Formula  Symmetry  Case  Method  Volume per atom [Å3/atom]  expt.
Ti4C3N  Pm-3m  +3% uniaxial strain along [001]  PET-MAD-S 1.6 (machine-learned potential)  10.2  -
HfSnS3O  Cm  +2.4% uniaxial strain along [010]  PET-OMat-S (machine-learned potential)  21.7  -
scheelite-type NaO<sub>4</sub>I  -  -  LDA  12.9  volume = 14.18 Å³/atom (diffraction)
intermetallic Mg<sub>2</sub>Au<sub>3</sub>Zn  R-3m, #166  -  PBE  18.6  -
PbIrPAs  P3m1, #156  -  PBEsol  23.8  -
TaNbO<sub>5</sub> (tantalum niobium oxide)  Pm, #6  -  PBE  14.0  -
InGaO<sub>3</sub> (indium gallium oxide)  Cm, #8  (010) plane strained biaxially by -2.4%  PET-MAD-S 1.6 (machine-learned potential)  11.8  unstrained InGaO3 (P63/mmc): volume = 11.42 Å³/atom (diffraction)
rocksalt BaSe  Fm-3m, #225  -  r2SCAN  36.7  volume = 35.94 Å³/atom (diffraction)
intermetallic W<sub>4</sub>Re  R-3m, #166  -  PBEsol  15.5  -
Ru2Co2NiSi10  R3m  -  SevenNet-0 (machine-learned potential)  13.8  -
NbMoSe2S2  P3m1  P3m1 order with 20% unlike pairs  PBE+D3(BJ)  19.1  -
WMo  Ama2  +3.6% biaxial strain in the (010) plane  EAM (force field)  17.2  -